| formula | symmetry | case | measured | theory | calculated band-gap energy [eV] |
|---|---|---|---|---|---|
| Li2GeSe3 | Imm2 | +1% isotropic strain within the (001) plane | - | rSCAN | 0.89 |
| Cd2Zn5Se7 (cadmium zinc selenide) | R3m | cell parameters taken from Cd2Zn5S7 | - | DFT-HSE06 | 2.22 |
| WS3 (tungsten sulfide) | P21/c | - | - | HSE12s | 1.43 |
| AgInTe2 (silver indium telluride) | I-42d | (100) plane strained biaxially by -2.4%, remaining dimensions unchanged | unstrained AgInTe2 (I-42d): band gap 1.04 eV | DFT-r2SCAN | 0.65 |
| emplectite (CuBiS2) | - | - | band gap 1.65 eV | DFT-HSE06 | 1.33 |
| HfZr2TaN4 (hafnium zirconium tantalum nitride) | P2/m | - | - | DFT (LDA) | 0.00 |
| CuInAl3GaO8 | R3m | (0001) plane strained biaxially by -1.5%, remaining dimensions unchanged | - | DFT-HSE06 | 1.66 |
| Ti4GaB2S | P-6m2 | - | - | DFT-HSE06 | 0.00 |
| Mg-Zn compound Mg3Zn2 | P-3m1 | - | - | DFT-HSE06 | 0.00 |
| SiSn | I212121 | - | - | GW (G0W0 from PBE) | 0.59 |
| Sn3PbS8 | R-3 | - | - | LC-ωPBE | 4.75 |
| InGaZnO4 (indium gallium zinc oxide) | R3m | uniaxial strain ∥ [11-20]: -3% | unstrained InGaZnO4 (R-3m): band gap 3.27 eV (powder, optical gap) | LC-ωPBE | 8.42 |
| Ba2Ca2IBr7 | Cm | - | - | optB88-vdW | 3.71 |
| Ba3Sb2O8 | R-3m | - | - | DSH | 6.46 |
| Ta2HfSnSe8 | C2/m | - | - | HSE06+D3(BJ) | 0.00 |
| Ca4Po3Te | Pm-3m | +3.6% isotropic strain within the (001) plane | - | DFT-HSE06 | 2.29 |
| VF5 (vanadium fluoride) | P4/n | at 6 GPa | - | rVV10 | 3.11 |
| HfCoZn | Cmcm | - | - | DFT-HSE06 | 0.00 |
| Sr4TeSe3 | P4/mmm | - | - | evGW0@PBEsol | 3.37 |
| Na2SiSeO6 | R3 | +1.5% isotropic strain within the (11-20) plane | - | r²SCAN0 | 6.43 |
| Y-Sc compound YSc2 | R-3m | - | - | rSCAN | 0.00 |
| MoSnO4 (molybdenum tin oxide) | P213 | - | - | DD-RSH-CAM | 4.83 |
| AgP2 (silver phosphide) | P21/c | -1% isotropic strain within the (100) plane | - | GW (G0W0 from r²SCAN) | 0.96 |
| YPt2B2C | I4/mmm | - | band gap 0 eV (LuNi2B2C type, a metal, no gap) | HSE12 | 0.00 |
| TiSi3C4 | Amm2 | - | - | DFT-HSE06 | 2.45 |
| V2AlC MAX phase | P63/mmc | -0.5% biaxial strain in the (11-20) plane | unstrained V2AlC (MAX phase, P63/mmc): band gap 0 eV (a metal, no gap) | DFT-HSE06 | 0.00 |
| Ga2PSb | Cm | - | - | GW (G0W0 from HSE06) | 1.29 |
| MgAg2GeO4 | I-4 | - | - | DFT-HSE06 | 1.98 |
| Ga2AsSb | Cm | uniaxial strain ∥ [100]: -1.5% | unstrained GaAs0.5Sb0.5 (alloy, F-43m): band gap 0.81 eV | DFT-HSE06 | 0.89 |
| Ga-Sn compound Ga7Sn3 | C2/m | - | - | DFT-HSE06 | 0.00 |
| GaAl2N3 | Imm2 | +2% biaxial strain in the (001) plane | GaAl2N3 (alloy, P63mc): band gap 4.87 eV (film, optical transmittance and reflectance) | DFT-PBEsol | 3.03 |
| Cu2InMnSe4 (copper indium manganese selenide) | I-42m | - | - | HSE12 | 0.00 |